## ordered Cs<sub>0.5</sub>Na<sub>0.5</sub>Au (P4/mmm)
DFT (PBE) results
lattice constant a: 3.923 Å
lattice constant c: 8.019 Å
density: 7.398 g/cm³
mean distance to the nearest neighbour: 3.207 Å
shortest distance between two atoms: 2.965 Å

## Al<sub>4</sub>CuRu (R-3m)
DFT (PBEsol) results
lattice constant a: 4.076 Å
lattice constant c: 20.30 Å

## ordered GaP<sub>0.75</sub>As<sub>0.25</sub> (Pmm2)
DFT (PBE) results
lattice constant a: 3.931 Å
lattice constant b: 7.863 Å
lattice constant c: 5.559 Å
density: 4.317 g/cm³
mean distance to the nearest neighbour: 2.393 Å
mean distance from P to its 4 nearest neighbours: 2.390 Å

## Bi2Sb2S3Te3, Pb substituting for Sb (6-fold site) in a sheet, 1 in 4
DFT (PBE) results
lattice constant a: 4.194 Å
lattice constant b: 7.347 Å
height between the outermost atoms: 7.396 Å
mean distance from the doped site to its 6 nearest neighbours: 3.158 Å
change in area per atom: 1.980 %

## NiPtSi<sub>2</sub> (Pmn2<sub>1</sub>), Zn replacing Ni (ZnNi), 1 in 8
DFT (LDA) results
lattice constant a: 3.503 Å
lattice constant b: 5.311 Å
lattice constant c: 5.753 Å
mean distance from the doped site to its 10 nearest neighbours: 2.630 Å
change in volume per atom: 1.577 %

## ordered Ge<sub>0.5</sub>Si<sub>0.5</sub>O<sub>2</sub> (Cmmm), N replacing O (NO) (next to 1 Ge and 2 Si), under +1% of biaxial strain in the (001) plane ({001} on the underlying tetragonal axes), 6.25% N
DFT (PBEsol) results
lattice constant a: 6.145 Å
lattice constant b: 6.202 Å
lattice constant c: 2.794 Å
mean distance from the doped site to its 3 nearest neighbours: 1.873 Å
change in volume per atom: 0.519 %

## inverse Heusler RuMn<sub>2</sub>Si
DFT (PBEsol) results
remark: doubtful
lattice constant a: 5.729 Å
density: 8.442 g/cm³
mean distance to the nearest neighbour: 2.481 Å
mean distance from Si to its 8 nearest neighbours: 2.481 Å
measured: a = 5.826 Å

## ordered Sn<sub>0.125</sub>Si<sub>0.875</sub> (P3m1), In replacing Si (InSi) (site 1 of 7), 1 in 28
DFT (r2SCAN) results
lattice constant a: 3.936 Å
lattice constant c: 13.17 Å
mean distance from the doped site to its 4 nearest neighbours: 2.534 Å
change in volume per atom: 1.670 %